DFT results

[PET-OMAD-S (machine-learned potential)] Zr₈CN₇ [Fm3̄m]: volume = 12 Å³ per atom
[PET-MAD-S 1.6 (machine-learned potential)] Rb₂AgInCl₆ double perovskite: volume = 28 Å³ per atom
[DFT (PBE)] ScGaN2 [C2/m]: volume = 11 Å³ per atom
[MACE-MPA-0 (machine-learned potential)] MnFePdNi₅ intermetallic [Amm2]: volume = 12 Å³ per atom
[SevenNet-l3i5 (machine-learned potential)] ruthenium nickel silicide RuNiSi₂ [P4/mmm]: volume = 12 Å³ per atom
[PET-OMat-S (machine-learned potential)] ScIn2N3 [Cmc21]: volume = 16 Å³ per atom
[PET-OMAD-S (machine-learned potential)] ordered Al₀.₂₅In₀.₇₅Sb [P4̄3m]: volume = 33 Å³ per atom
[PET-MAD-S 1.6 (machine-learned potential)] orthorhombic nickel germanide: volume = 13 Å³ per atom; vs experiment: volume = 13.40 Å³/atom (diffraction)
[MACE-MPA-0 (machine-learned potential)] LaAlGe [I41md]: volume = 24 Å³ per atom; vs experiment: volume = 23.23 Å³/atom (diffraction)
[DFT (r2SCAN)] ordered In₀.₂₅Ga₀.₅Al₀.₂₅As [Cm]: volume = 24 Å³ per atom
[DFT (r2SCAN)] magnesium gold fluoride MgAuF₃ [Pm3̄m]: volume = 12 Å³ per atom
[LAK] lead metaantimonate [P3̄1m]: volume = 15 Å³ per atom; vs experiment: volume = 14.54 Å³/atom (diffraction)
[revPBE] LiTaO3 [C2/m]: volume = 13 Å³ per atom; vs experiment: LiTaO3 (R3c): volume = 10.56 Å³/atom (diffraction)
[MACE-MPA-0 (machine-learned potential)] ilmenite-type magnesium metasilicate: volume = 9 Å³ per atom; vs experiment: volume = 8.75 Å³/atom (diffraction)
[MACE-MPA-0+D3(BJ) (machine-learned potential)] ordered Hf₀.₅Zr₂.₅SiO₈ [I4̄m2]: volume = 11 Å³ per atom
[PET-OMat-S (machine-learned potential)] PVO₄ [I4̄]: volume = 18 Å³ per atom; vs experiment: PVO4 (Cmcm): volume = 10.65 Å³/atom (diffraction)
[DFT (PBE)] thallium lead iodide [Cmcm]: volume = 44 Å³ per atom; vs experiment: volume = 40.81 Å³/atom (diffraction)
[DFT (PBEsol)] Ge2TeSe [Pm]: volume = 24 Å³ per atom
[DFT (PBE)] ordered Sc₀.₂₅Al₀.₇₅N [Pm3̄m]: volume = 9 Å³ per atom
[SevenNet-l3i5 (machine-learned potential)] Cd5S3Se2 [R3m]: volume = 28 Å³ per atom
[Stillinger-Weber (force field)] Hg4Te3S [P-43m]: volume = 31 Å³ per atom
[MACE-MPA-0 (machine-learned potential)] GaBP₂ [P4̄m2]: volume = 16 Å³ per atom
[WC] Hf2TiN3 [C2/m]: volume = 11 Å³ per atom
[DFT (PBE)] β-tin [I4₁/amd]: volume = 28 Å³ per atom; vs experiment: volume = 27.05 Å³/atom (diffraction)
[MEAM (force field)] silicon-III: volume = 18 Å³ per atom; vs experiment: volume = 18.26 Å³/atom (diffraction)
[DFT (PBEsol)] Ga2NAs [R3m]: volume = 17 Å³ per atom
[MACE-MPA-0+D3(BJ) (machine-learned potential)] aluminum indium nitride AlIn₅N₆ [P31m]: volume = 15 Å³ per atom
[DFT (PBE)] ordered PtGe₀.₅Si₀.₅ [P2₁/m]: volume = 16 Å³ per atom
[EAM (force field)] Ta2Co [I4/mcm]: volume = 16 Å³ per atom; vs experiment: volume = 15.49 Å³/atom (diffraction)
[AM05] manganese nickel palladium germanide MnNi₂Pd₃Ge₃ [Amm2]: volume = 14 Å³ per atom
[PET-OMAD-S+D3(BJ) (machine-learned potential)] GeAsSe [Pnna]: volume = 23 Å³ per atom; vs experiment: volume = 24.94 Å³/atom (diffraction)
[PET-OMAD-S (machine-learned potential)] Y2InGa3N6 [P31m]: volume = 14 Å³ per atom